Computed values

crystal & space group & system & theory & remark & result & expt. \\
\hline
Ba3As2Sb & P-62m & -1.2% biaxial strain in the (10-10) plane & evGW0@PBEsol & - & calculated minimum direct band gap 1.194 eV & - \\
InAl₄P₄Sb & #160 & +3% biaxial strain in the (0001) plane & GGA-PBEsol & - & calculated minimum direct band gap 0.537 eV & - \\
YAuOTe & Cmme & - & GGA-PBEsol & doubtful: the gap is so narrow that the bands may be crossed or inverted & calculated minimum direct band gap 0.457 eV & - \\
XeC₂O₄F₂ & #12 & - & SCAN+rVV10 & - & calculated minimum direct band gap 3.752 eV & - \\
α-SnSe & Pnma & -1.5% uniaxial strain along [001] & HSE06 & - & calculated minimum direct band gap 1.377 eV & unstrained SnSe (orthorhombic, Pnma): smallest direct gap = 1.2 eV (300 K) \\
carbon monoxide (CO) & #62 & at 0.5 GPa & evGW0@PBEsol & - & calculated minimum direct band gap 11.45 eV & - \\
hexagonal gallium(III) phosphide & - & - & HSE06 & - & calculated minimum direct band gap 2.175 eV; hole conductivity effective mass (directional harmonic mean) 0.285 m_e & GaP (F-43m): hole mass = 0.5 m_e (mean value); GaP (wurtzite, P63mc): band gap = 2.13 eV (nanostructure, 4 K) \\
C₆H₄BrNO₂ & #1 & at 2 GPa & PBE0 & - & calculated minimum direct band gap 4.888 eV & - \\
NaFeAlH₆ & #149 & -1.5% biaxial strain in the (0001) plane & B3LYP & - & calculated minimum direct band gap 3.589 eV & - \\
ScAuTe₂ & #166 & - & HISS & doubtful & calculated minimum direct band gap 1.458 eV & - \\
Rb₄HfS₄ & #121 & - & DSH & - & calculated minimum direct band gap 5.165 eV & - \\
KMgSbBr₂Cl₄ & #5 & - & r²SCAN & - & calculated minimum direct band gap 3.591 eV & - \\
ZnS & P63/mmc & - & sX-LDA & - & calculated minimum direct band gap 2.064 eV & ZnS (sphalerite, F-43m): band gap = 3.54 eV (298 K) \\
YI₃O₉ & #14 & - & HSE06 & doubtful: the cell isn't fully relaxed & calculated minimum direct band gap 5.446 eV & - \\
In₅Ga₃Se₇S & #156 & +2.4% biaxial strain in the (0001) plane, other dimensions held & GW (G0W0 from PBEsol) & doubtful: a single step from semilocal orbitals may not be sound here & calculated minimum direct band gap 0.801 eV & - \\
scheelite-type zirconium orthosilicate & - & +1.5% biaxial strain in the (110) plane, other dimensions held & GGA-PBEsol & - & calculated minimum direct band gap 4.213 eV & - \\